Q: What does DFT (r2SCAN) give for KAgO2 (C2/c) (+1.5% biaxial strain in the (001) plane)?
A: The low-frequency dielectric constant is 6.3.

Task: estimate the DFT (PBEsol) result for CdZn5S4Se2 (P3m1) (at 1 GPa).
Answer: low-frequency dielectric constant 9.4

Q: What does DFT (r2SCAN) give for IrSbP (P2_1/c) (-3% biaxial strain in the (001) plane) (remark: doubtful)?
A: The low-frequency dielectric constant is 23.9.

Task: estimate the DFT (PBEsol) result for NaRa2O6Br (Fm-3m) (on the lattice of NaRa2O6I) (remark: doubtful).
Answer: low-frequency dielectric constant 15.4

Q: What does DFT (PBEsol) give for ordered Sr2TeBr0.5Cl1.5 (Cm)?
A: The low-frequency dielectric constant is 9.4.

Task: estimate the DFT (r2SCAN) result for Ca3Al2Se6 (R3).
Answer: low-frequency dielectric constant 8.8

Q: What does DFT (PBEsol) give for silver aluminum disulfide (P3m1) (-1.5% biaxial strain in the (0001) plane)?
A: The low-frequency dielectric constant is 19.4.

Q: What does DFT (r2SCAN) give for Ca3AsBrCl2 (P4/mmm)?
A: The low-frequency dielectric constant is 10.2.

In the lab, unstrained MgSiN2 (Pna21) shows a static permittivity of 10 (powder).
Q: What does DFT (PBEsol) give for orthorhombic MgSiN2 (Pna21) (+2.4% uniaxial strain along [100])?
A: The low-frequency dielectric constant is 8.9.

Q: What does DFT (PBEsol) give for Ca2CdTeO6 (R3)?
A: The low-frequency dielectric constant is 12.9.

Q: What does DFT (PBEsol) give for ZnInAlSeTe3 (P1) (remark: doubtful)?
A: The low-frequency dielectric constant is 12.3.

Q: What does DFT (PBEsol) give for LiBSiS4 (I-4)?
A: The low-frequency dielectric constant is 7.7.

Q: What does DFT (PBEsol) give for Li2MgZnH6 (R3) (at 3 GPa)?
A: The low-frequency dielectric constant is 13.4.

Task: estimate the DFT (r2SCAN) result for LuZrSbO6 (P312).
Answer: low-frequency dielectric constant 16.7

Q: What does DFT (PBEsol) give for Ruddlesden-Popper Ba2ZrO4 (-3% biaxial strain in the (001) plane)?
A: The low-frequency dielectric constant is 32.2.

Task: estimate the DFT (PBEsol) result for Sr3Y4O9 (R3).
Answer: low-frequency dielectric constant 17.1

Task: estimate the SG4 result for RbLi2YCl6 (R-3) (at 2 GPa).
Answer: low-frequency dielectric constant 6.6

Q: What does DFT (r2SCAN) give for ordered YAgTe0.5Se1.5 (Cm) (remark: doubtful)?
A: The low-frequency dielectric constant is 17.8.

Task: estimate the DFT (r2SCAN) result for zinc cyanamide (I-4m2).
Answer: low-frequency dielectric constant 6.7

Task: estimate the DFT (PBEsol) result for Zn6ZrO8 (Fm-3m) (remark: doubtful).
Answer: low-frequency dielectric constant 27.8

Q: What does r2SCAN+D3(BJ) give for ZnHfN2 (I-42d)?
A: The low-frequency dielectric constant is 11.2.

Task: estimate the DFT (PBEsol) result for GaAl5PAs5 (P3m1) (+1.2% biaxial strain in the (0001) plane) (remark: doubtful).
Answer: low-frequency dielectric constant 12.1

Measurements on unstrained LuTaO4 (M'-type fergusonite, P2/a, P2/c) find a static permittivity of 16.2 (ceramic, 300 K, infrared reflectivity fit).
Q: What does DFT (PBEsol) give for M-type LuTaO4 (C2/c) (-2.4% biaxial strain in the (001) plane)?
A: The low-frequency dielectric constant is 18.8.

Q: What does DFT (PBEsol) give for ordered Mg0.25Cd0.75S0.5Se0.5 (R3m) (at 1.5 GPa) (remark: doubtful)?
A: The low-frequency dielectric constant is 9.3.

Task: estimate the DFT (PBEsol) result for Zn3SSeTe (Cm) (remark: doubtful).
Answer: low-frequency dielectric constant 10.6

Q: What does DFT (PBEsol) give for Cs3InCl6 (R-3)?
A: The low-frequency dielectric constant is 6.5.

Q: What does DFT (r2SCAN) give for Ba2SrCl6 (P-62m) (+4.5% shear strain between [1-100] and [0001])?
A: The low-frequency dielectric constant is 9.7.

Q: What does r2SCAN+D4 give for Rb2CdF2Cl2 (I4/mmm)?
A: The low-frequency dielectric constant is 6.0.

Task: estimate the DFT (PBEsol) result for SiGeO4 (Cc) (+0.8% biaxial strain in the (001) plane).
Answer: low-frequency dielectric constant 4.6

Q: What does r2SCAN+D4 give for Cs3KLi2P2 (Pm)?
A: The low-frequency dielectric constant is 14.3.

Task: estimate the DFT (PBEsol) result for CsKS (P4_2/mmc).
Answer: low-frequency dielectric constant 8.2

Task: estimate the DFT (r2SCAN) result for RbKS5 (Cm) (at 3 GPa).
Answer: low-frequency dielectric constant 5.6